Calculated properties

Within r²SCAN, hexagonal-diamond germanium in P63/mmc, hexagonal (-1.2% biaxial strain in the (11-20) plane) is found to have an a-axis lattice constant of 3.965 Å, a c-axis length of 6.522 Å, a theoretical density of 5.386 g cm⁻³, a ⟨dNN⟩ of 2.432 Å, a shortest Ge–neighbor distance in the first coordination shell of 2.432 Å and a maximum distance from Ge to its first-shell neighbors of 2.446 Å. In the lab, Ge (P63/mmc) shows a = 3.986, c = 6.577 Å (nanostructure, synchrotron X-ray diffraction). In the lab, unstrained Ge (cubic, Fd-3m) shows a density of 5.33 g/cm³ (298 K).
Within r²SCAN, trigermanium tetranitride in P31c, trigonal (+3.6% biaxial strain in the (11-20) plane) is found to have an a-axis lattice constant of 8.389 Å, a c-axis length of 6.154 Å, a theoretical density of 5.007 g cm⁻³, a ⟨dNN⟩ of 1.852 Å, a shortest N–neighbor distance in the first coordination shell of 1.839 Å and a maximum distance from N to its first-shell neighbors of 1.888 Å. In experiments on unstrained Ge3N4 (α, P31c), a = 8.202, c = 5.941 Å and the density is 5.25 g/cm³.
Within HSE06, Cs3 Cu2 P2 Rb1 in Pm, monoclinic is found to have an a-axis lattice constant of 6.387 Å, a length of lattice vector b of 6.307 Å, a c-axis length of 6.940 Å, a theoretical density of 4.273 g cm⁻³, a ⟨dNN⟩ of 2.918 Å and a cell angle beta (conventional cell) of 110.7 °.
Ag2ZnSiO4 in Pc (+0.5% uniaxial strain along [001]) was studied in HSE06, where its a-axis lattice constant equals 5.470 Å, its length of lattice vector b equals 5.527 Å, its c-axis length equals 8.857 Å, its theoretical density equals 5.867 g cm⁻³, its ⟨dNN⟩ equals 1.856 Å and its shortest O–neighbor distance in the first coordination shell equals 1.633 Å. As measured, Ag2ZnSiO4 (Pc) has a = 5.42 Å (powder X-ray diffraction, on the paper's own axes).
At1 K1 O3 in R3c, rhombohedral was studied in HSE06, where its a-axis lattice constant equals 6.222 Å, its c-axis length equals 15.25 Å, its theoretical density equals 5.789 g cm⁻³, its ⟨dNN⟩ equals 2.136 Å and its mean interatomic distance between potassium and its 12 nearest neighbouring atoms equals 3.125 Å.
Ta2NbCN2 in Imm2 was studied in r²SCAN, where its a-axis lattice constant equals 5.853 Å, its length of lattice vector b equals 9.195 Å, its c-axis length equals 5.203 Å, its theoretical density equals 11.74 g cm⁻³ and its ⟨dNN⟩ equals 2.089 Å.
Within r2SCAN+rVV10, rhodium bromide in C2/m, monoclinic is found to have an a-axis lattice constant of 6.297 Å, a length of lattice vector b of 10.91 Å, a c-axis length of 6.337 Å, a theoretical density of 5.502 g cm⁻³, a ⟨dNN⟩ of 2.484 Å and a cell angle beta (conventional cell) of 108.2 °. As measured, it has a = 6.27, b = 10.85, c = 6.35 Å (cell quoted from ICSD 28245, on the paper's own axes) and a density of 5.56 g/cm³ (monoclinic).
Within r²SCAN, O1 Sc3 Zn1 in P63/m, hexagonal is found to have an a-axis lattice constant of 6.133 Å, a c-axis length of 5.135 Å, a theoretical density of 4.294 g cm⁻³ and a ⟨dNN⟩ of 2.344 Å.
Be1 Te3 Zn2 in P3m1, trigonal was studied in r²SCAN, where its a-axis lattice constant equals 4.219 Å, its c-axis length equals 10.35 Å, its theoretical density equals 5.436 g cm⁻³ and its ⟨dNN⟩ equals 2.546 Å.
Al4GeO8 in C2/m (-2% uniaxial strain along [100]) was studied in r²SCAN, where its a-axis lattice constant equals 11.49 Å, its length of lattice vector b equals 2.924 Å, its c-axis length equals 9.137 Å, its theoretical density equals 4.029 g cm⁻³, its ⟨dNN⟩ equals 1.792 Å and its shortest Al–neighbor distance in the first coordination shell equals 1.739 Å. As measured, unstrained Al4GeO8 (phase not stated) has a density of 3.63 g/cm³.
Within r²SCAN, Cd2 S1 Se4 Zn3 in R3m, rhombohedral is found to have an a-axis lattice constant of 4.092 Å, a c-axis length of 50.50 Å, a theoretical density of 5.231 g cm⁻³ and a ⟨dNN⟩ of 2.454 Å.
Within r²SCAN, In1 N4 Sc1 Y2 in Pmmm, orthorhombic (at 2.5 GPa) is found to have an a-axis lattice constant of 3.361 Å, a length of lattice vector b of 4.718 Å, a c-axis length of 6.699 Å, a theoretical density of 6.152 g cm⁻³, a ⟨dNN⟩ of 2.341 Å and a shortest In–neighbor distance in the first coordination shell of 2.359 Å.